PBE predicts that GeNi2Pt2Si3 [Pm, No. 6] (under an applied pressure of 10 GPa) has a D(E) averaged from about 0.4 eV below to about 0.4 eV above E_F of 0.265 states/eV per atom.
HSE06@PBE predicts that Y2TaNbO8 [C2] has a calculated E_g (direct) of 5.962 eV.
MACE-MPA-0 (machine-learned potential) gives K2CaC2O6 [R-3m] (-3% biaxial strain in the (0001) plane) a strain energy E_s of 11.35 meV/atom and an average in-plane normal stress (+ tensile, − compressive) of -4.188 GPa.
HSE06 predicts that CaO6PbTi2 [P4/mmm, No. 123] has a calculated band gap of 3.31 eV.
PET-MAD-S 1.6 (machine-learned potential) gives MgCu2-type W2Zr a V/N of 18.6 Å^3/atom. When it is measured, the volume is 18.51 Å³/atom (diffraction).
SevenNet-0 (machine-learned potential) predicts that delafossite YCuO2 [R-3m] (+1% uniaxial strain along [0001]) has a V/N of 15.8 Å^3/atom.
SevenNet-l3i5+D3(BJ) (machine-learned potential) predicts that BiSb5Te9 [Cm, No. 8] (+2.4% equibiaxial strain in (001)) has a strain energy E_s of 5.230 meV/atom and an average in-plane normal stress (+ tensile, − compressive) of 1.070 GPa.
PBE predicts that wurtzite SeZn (-3% equibiaxial strain in (0001)) has a V/N of 22.6 Å^3/atom. Measurements on unstrained SeZn (P63mc) find a volume of 22.39 Å³/atom (diffraction).
PBEsol gives 3R-LiS2Ti [R-3m, No. 166] a Debye temperature (elastic) of 513.9 K.
PBE+D3(BJ) predicts that Br6CdHf [R3, No. 146] has a softest optical mode frequency at q = 0 (negative if unstable) of 37.01 1/cm, a mean clamped-ion dielectric constant of 4.168, a n_avg (long-wavelength limit, mean over directions) of 2.042 and a double refraction (n_e − n_o) of -0.172.
r2SCAN+D3(BJ) gives BrHg [I4/mmm, No. 139] (uniaxially strained by -1.6% along [100]) a conduction-band effective mass of 0.35 mₑ.
PBEsol gives Fe2PtNi [I4/mmm] an E_form of -0.14 eV atom⁻¹.
r2SCAN predicts that N5NbTa4 [P-6m2, No. 187] has a V/N of 10.8 Å^3/atom.
PBE gives Al6Cd4O12S [I-43m, No. 217] a VRH Poisson's ratio of 0.345, a v_L (polycrystal) of 6.062 km s⁻¹, a polycrystalline transverse sound velocity of 2.951 km s⁻¹ and a Debye temperature (elastic) of 395.5 K.
r2SCAN predicts that NbRh [Pmma, No. 51] (uniaxially strained by -2% along [010]) has a V/N of 15.6 Å^3/atom. As measured, unstrained NbRh (Pmma) has a volume of 15.25 Å³/atom (diffraction).
PBEsol gives Cl6GaInK2 [Fm-3m, No. 225] (with the lattice vectors of K2AuGaCl6) a mean nearest-neighbour (NN) spacing of 2.623 Å.